KAlSiO4 (P31c): theory against experiment

Lattice constant a
- calculated, GGA-PBEsol: 5.158 Å
- calculated, r2SCAN meta-GGA: 5.151 Å
- lab: 5.16 Å (trigonal kalsilite, stuffed tridymite type, diffraction)

Lattice constant c
- calculated, GGA-PBEsol: 8.804 Å
- calculated, r2SCAN meta-GGA: 8.775 Å
- lab: 8.71 Å (trigonal kalsilite, stuffed tridymite type, diffraction)
- lab: 8.706 Å (diffraction)
- lab: 8.752 Å (P31c kalsilite, single crystal, 100 K, single-crystal XRD)
- lab: 8.725 Å (P31c kalsilite, single crystal, 298 K, single-crystal XRD)

Volume
- calculated, r2SCAN+rVV10: 14.18 Å³/atom
- calculated, rSCAN: 14.33 Å³/atom
- calculated, AM05: 14.63 Å³/atom
- calculated, PET-OMat-S (machine-learned potential): 14.96 Å³/atom
- calculated, GGA-PBEsol: 14.49 Å³/atom
- calculated, r2SCAN meta-GGA: 14.38 Å³/atom
- calculated, MACE-MPA-0 (machine-learned potential): 15.04 Å³/atom
- calculated, GGA-PBE: 14.96 Å³/atom
- calculated, HSE06 hybrid DFT: 14.56 Å³/atom
- lab: 14.32 Å³/atom (diffraction)